Calculated properties

Compound, Symmetry, System, expt., Theory, Remark, Computed electronic band gap [eV]
TiMoIrO9, P4mm, -, -, r2SCAN+rVV10, -, 0.00
InSbTe2, C2/m, at 2 GPa, -, PBEsol, -, 0.00
AlIn₄P₄As, "R3m, No. 160", +2% biaxial strain in the (11-20) plane, -, r2SCAN, -, 0.61
SnHf₄S₉Se, "P3m1, No. 156", at 8 GPa, -, HSE06+D3, -, 0.88
MoLiRbO₄, "P31c, No. 159", "+1% biaxial strain in the (0001) plane, other dimensions held", -, HSE06, -, 6.20
HgCu₂SiSSe₃, "Cm, No. 8", -, -, LDA, doubtful: the gap is so narrow that the bands may be crossed or inverted, 0.07
Rh₄Cr₃, "I4/mmm, No. 139", +1.5% biaxial strain in the (001) plane, -, LAK, -, 0.00
AlCoTi, "P6̄2m, No. 189", -, -, r2SCAN, -, 0.00
BiI, F-43m, -, "BiI (C2/m): band gap 0.17 eV (roughly, a direct gap, at 80 K, by angle-resolved photoemission, on a single crystal)", HSE06, -, 0.00
Ti₄CaBa₃O₁₀, "I4/mmm, No. 139", on the lattice of Ba3EuTi4O10, -, HSE06, -, 0.00
TiGeO₄, "I4̄, No. 82", -, -, HSE06, -, 6.21
Al₄Li₃RbH₄, "Pm, No. 6", on the lattice of RbLi3Ga4H4, -, AK13, -, 0.35
MoCo₃, "P6₃/mmc, No. 194", on the lattice of Co3Ni, -, TPSS, -, 0.00
DyOF, R-3m, -, -, LDA, -, 0.00
Ta₅Ti₂, "R3̄m, No. 166", +1% uniaxial strain along [11-20], -, r2SCAN, -, 0.00
PtZnLa₂O₆, "R3̄, No. 148", -, -, HSE06, -, 3.51
Zn2V3MnO8, R-3m, -0.75% biaxial strain in the (0001) plane, -, HSE06, -, 0.00
B2 AlRu, -, +3% shear strain between [001] and [110], "unstrained AlRu (Pm-3m): band gap 0 eV (metallic, no gap)", HSE06, -, 0.00
IrRh5Al8, P2/m, +0.75% biaxial strain in the (001) plane, -, PBEsol, -, 0.00
BiSnSe₃, "R3̄, No. 148", +1.6% biaxial strain in the (0001) plane, -, r2SCAN+D3(BJ), -, 0.16
CaMgZnSi2, I-4m2, on the lattice of CaAgZnSi2, -, HISS, -, 0.00
PbCuMn₂, "F4̄3m, No. 216", -, -, r2SCAN, -, 0.00
C8H10N2, P21/c, at 6 GPa, -, HISS, -, 7.63
PtNiTe₁₀, "C2/m, No. 12", +1% biaxial strain in the (001) plane, -, PBEsol, -, 0.00
PbSnBe₂As₄, "I4̄, No. 82", -, -, HSE06, -, 0.55
ordered Cd₀.₂₅Zn₀.₇₅O, "R3̄m, No. 166", -2% biaxial strain in the (0001) plane, "Cd0.25Zn0.75O (alloy, P63mc): band gap 2.46 eV (film, near-band-edge luminescence)", HSE06, -, 1.96
β-TeO₃, -, "-2.4% uniaxial strain along [0001], other dimensions held", "unstrained TeO3 (VF3-type rhombohedral (phase I, beta-TeO3), R-3c): band gap 3.25 eV (powder)", HSE06, -, 3.31
Mg4Hg4TeSSe6, Cm, -, -, PBE0, -, 1.39
Pb₂Ir, "C2/m, No. 12", -, -, LDA, -, 0.00
GaZnAg₆, "P6̄m2, No. 187", -, -, PBEsol, -, 0.00
Ru₂Hf₂SiGe₃, "Amm2, No. 38", on the lattice of Hf2Ni2SiGe3, -, HSE12s+SOC, -, 0.00
Nb₂HfSi₂C₅, "P3m1, No. 156", -, -, PBEsol, -, 0.00